Calculated properties

When HfRhPtIn [I-4m2, No. 119] is calculated with PBEsol, the B_0 is 193 GPa.
We ran r2SCAN on the (10-10) surface of ScHfP2 [R-3m] (4.2 Å film) and found that its work function φ is 3.96 eV.
When La3Pt4Zn4 [Immm] is calculated with r2SCAN, the formation energy per atom is -0.97 eV atom⁻¹.
We ran LDA on a neutral Cu vacancy in CoNi2CuAl4 [P4mm] (32-atom cell) (remark: doubtful) and found that its total magnetic moment per cell is 1.307 μB.
We ran HISS on ordered BaHf0.75Ti0.25O3 [Amm2, No. 38] and found that its computed largest energy gap near the Fermi level is 5.208 eV and its computed HOMO-LUMO energy gap ΔE_HL is 5.208 eV.
When Ga substituting for B in B2CS [I-42d] (1 in 32) is calculated with PBE0, the computed largest energy gap near the Fermi level is 2.815 eV and the computed HOMO-LUMO energy gap ΔE_HL is 2.815 eV.
We ran HISS on a HfCo6Ga5(010) slab [Cmmm, No. 65] (12.2 Å film) (remark: doubtful) and found that its electronic DOS in a window of about ±0.2 eV centered on the Fermi energy is 0.253 states/eV per atom and its spin polarisation in the vicinity of the Fermi level is -12.93 %.
We ran r²SCAN+rVV10 on Ti5CN4 [I4/mmm, No. 139] and found that its volume per atom is 9.5 Å³/atom.
We ran SevenNet-0 (machine-learned potential) on Fe2Co3Pd3 [P3m1, No. 156] and found that its formation energy per atom is 0.13 eV atom⁻¹.
Experimentally, MnCo2Al (Fm-3m) has a saturation moment per atom of 1.018 μB. When full-Heusler MnCo2Al is calculated with r2SCAN, the magnetic moment per atom is 1.03 μB per atom.
We ran r2SCAN on Si substituting for As (next to 3 Hf and 3 Mn) in MnHfAs2 [P-3m1] (1 in 16) and found that its lattice constant a is 3.755 Å, its cell length c is 12.39 Å, its ⟨d⟩ from the doped site to its 6 NNs is 2.644 Å and its relative change in volume per atom is -0.456 %.
When a Zn(Pd) center (site 3 of 3) in Co4Pd3Ni3 [P3m1, No. 156] (11.1% Zn) is calculated with PBEsol (remark: doubtful: differences from other cells or methods may come from unequal k-meshes, smearings or other settings), the total magnetic moment per cell is 28.94 μB.